Computed values

Cu2CaSr2TlO7 (P4/mmm) was studied in r²SCAN+rVV10, where its density equals 6.54 g/cm3, its energy above the convex hull of competing phases equals 5 meV per atom, its cohesive energy of the solid equals 4.76 eV/atom and its density of states at the Fermi level equals 0.14 per eV per atom. Within r²SCAN, cesium pyrosulfate (Cm) is found to have a formation energy per atom of -1.78 eV/atom. LiBC2 (Cmcm) was studied in r²SCAN, where its V/N equals 8.2 Å^3/atom. Within HSE, AlLiAs2O7 (C2) is found to have a formation energy per atom of -1.87 eV/atom. Y4HgTe3 (yttrium mercury telluride) (Cmmm) was studied in r²SCAN+rVV10, where its density equals 6.74 g/cm3, its energy above the convex hull of competing phases equals -10 meV per atom, its cohesive energy of the solid equals 4.55 eV/atom and its density of states at the Fermi level equals 0.30 per eV per atom. PbBiO2Cl (Cmcm) (temperature: 300) was studied in Boltzmann equation in r²SCAN, where its Tr(κ_L)/3 (r2SCAN, T = 300 K) equals 2.67 W/mK, its minimum principal component of κ_ph(300 K) from the BTE at the r²SCAN level equals 0.83 W/mK, its κ_L,max/κ_L,min at 300 K (r2SCAN, BTE) equals 4.46, its r2SCAN Boltzmann-equation mean phonon linewidth relative to frequency at 300 K equals 3.8 % and its r2SCAN BTE coherent share of κ_lat at 300 K equals 7 %. Ti3MoRe intermetallic (R3m) was studied in r²SCAN, where its V/N equals 15.8 Å^3/atom. Li2CdSe2 (lithium cadmium selenide) (R3m) was studied in r²SCAN, where its formation energy per atom equals -1.14 eV/atom. RbLiTe (rubidium lithium telluride) (P63/mmc) was studied in HSE, where its calculated band gap equals 2.88 eV. Within r²SCAN+rVV10, Zr2NbIn (P4/mmm) is found to have a density of 7.78 g/cm3, an energy above the convex hull of competing phases of 74 meV per atom, a cohesive energy of the solid of 5.54 eV/atom and a density of states at the Fermi level of 1.00 per eV per atom. Hg2Nb4O5 (mercury niobium oxide) (P4/mmm) was studied in r²SCAN, where its formation energy per atom equals -1.88 eV/atom. alpha-lithium amide was studied in r²SCAN, where its clamped-ion dielectric permittivity ε(∞) equals 2.60, its lowest zone-center optical phonon frequency equals 119 cm^-1 and its maximum phonon frequency ω_max at Γ (with NAC) equals 3507 cm^-1. NiAs-type vanadium monotelluride (P63/mmc) was studied in r²SCAN+rVV10, where its magnetization M equals 0.00 μB/atom. Within r²SCAN, bismuth selenobromide (Pnma) (element: Se) is found to have an average Se 3d5/2 screening shift of 0.30 eV. Within GGA-PBEsol, Mg2PdGa intermetallic (P63/mmc) (wavelength: 633, thickness: 10) is found to have a minimum plasma energy over polarizations of 3.62 eV, an ω_p,mid/ω_p,max (principal values) of 1, a spectral reflectance at 633 nm of 65 %, a plasmonic quality factor −ε_1/ε_2 at 633 nm of 0.31, a L* of 81 and a color coordinate a* of 5. Within r²SCAN, RhPSe (P213) is found to have a V/N of 16.5 Å^3/atom. Within r²SCAN+rVV10, D022 Pd3Nb is found to have a V/N of 15.1 Å^3/atom. Experimentally, it has a volume of 14.90 Å³/atom (diffraction). Within r²SCAN, layered perovskite MoSr2O4 is found to have an energy width ΔE of the transparent range above the lowest plasmon resonance of 0.18 eV, a width of the energy window where the principal components of Re ε differ in sign of 1.07 eV, a C*_ab of 30, a L* of 57, a color coordinate a* of -10 and a b* component in CIE L*a*b* color space of 28. Within r²SCAN+rVV10, CdRb6Br8F32 (P222) is found to have a formation energy per atom of -1.67 eV/atom. InTe (Fm-3m) was studied in GGA-PBE, where its density equals 6.47 g/cm3, its energy above the convex hull of competing phases equals 51 meV per atom, its cohesive energy of the solid equals 2.66 eV/atom and its density of states at the Fermi level equals 0.49 per eV per atom. When InTe (I4/mcm) is measured, the density is 6.29 g/cm³ (298 K). ThAsH (P4/nmm) was studied in GGA-PBE, where its magnetization M equals 0.00 μB/atom. Within GGA-PBE, NaCl-type tin antimonide is found to have a density of 6.74 g/cm3, an energy above the convex hull of competing phases of 7 meV per atom, a cohesive energy of the solid of 2.93 eV/atom and a density of states at the Fermi level of 0.46 per eV per atom. As measured, SnSb (Fm-3m) has a density of 6.94 g/cm³ (B1). W2MnB2 (tungsten manganese boride) (P4/mbm) was studied in r²SCAN, from the Fermi surface, where its ⟨ħω_p⟩ equals 4.08 eV. BaNa2SbH (P4/mbm) was studied in r²SCAN+rVV10, where its density equals 3.77 g/cm3 and its cohesive energy of the solid equals 2.62 eV/atom.